rutile zinc difluoride by rVV10 -> cell length a 4.766 angstrom, c lattice constant 3.189 angstrom [expt.: a = 4.73, c = 3.15 Å (C4 (rutile) type)]
spinel LiTi2O4 (space group Fd-3m) by r²SCAN+rVV10 (remark: without LO-TO splitting) -> ω_max(Γ) 641 cm^-1 [expt.: LiTi2O4 (Fd-3m): highest zone-centre phonon 625.4 cm⁻¹ (film, 294 K, polarised Raman scattering)]
Ru3Sn7 (space group Im-3m) by DFT-r2SCAN -> atomic volume 21 Å3/atom [expt.: volume 20.46 Å³/atom (293 K, diffraction)]
InBr (space group Cmcm) by LAK -> computed band gap Eg 2.1 eV [expt.: band gap 2.13 eV (an indirect exciton gap, at 2 K, by wavelength-modulated absorption, on a single crystal)]
karrooite (MgTi2O5) (space group Cmcm) by optB88-vdW -> elastic stiffness coefficient c33 251 GPa, elastic stiffness coefficient c44 76.3 GPa, elastic stiffness coefficient c66 51.9 GPa
AlB2-type VB2 (space group P6/mmm) by B3LYP -> elastic stiffness coefficient c33 534 GPa, elastic stiffness coefficient c44 214 GPa, elastic stiffness coefficient c66 293 GPa
Er (space group P63/mmc) by vdW-DF2 -> atomic volume 32 Å3/atom [expt.: volume 30.50 Å³/atom (43 K, diffraction)]
neodymium hexaboride (NdB6) (space group Pm-3m) by BLYP -> elastic stiffness coefficient c33 437 GPa, elastic stiffness coefficient c44 66.9 GPa, elastic stiffness coefficient c66 66.9 GPa [expt.: C44 59 GPa (single crystal, 200 K, ultrasonic)]
Sc2Co (space group I4/mcm) by vdW-DF-cx -> atomic volume 18 Å3/atom [expt.: volume 19.04 Å³/atom (diffraction)]
CsCl-type YAu by PBE+D3 -> atomic volume 23 Å3/atom [expt.: volume 22.54 Å³/atom (diffraction)]
LuNiC2 (space group Amm2) by DFT-r2SCAN -> cohesive energy per atom 6.47 eV/atom
rutile SnO2 (space group P42/mnm) by revPBE+D3 -> cell length a 4.793 angstrom, c lattice constant 3.231 angstrom [expt.: a = 4.737, c = 3.186 Å (rutile, 298 K)]
Cu12Sb4S13 (space group I-43m) by r²SCAN0 -> atomic volume 19 Å3/atom [expt.: volume 19.00 Å³/atom (295 K, diffraction)]
orthorhombic antimony(III) selenide (space group Pnma) by PBE+D3 (remark: the highest polar mode's) -> νTO(Γ) 214 cm^-1
cubic perovskite potassium nickel trifluoride by PBEsol, Reuss's bound at 300 K, on the crystal relaxed again in that -> compression modulus 80 GPa [expt.: bulk modulus 85.1 GPa (adiabatic)]
monoclinic chromium monosulfide by revPBE+D3 (remark: D3 may have made this false) -> cell length a 3.697 angstrom, b lattice parameter 5.666 angstrom, c lattice constant 6.136 angstrom, interaxial angle β 100.95 degrees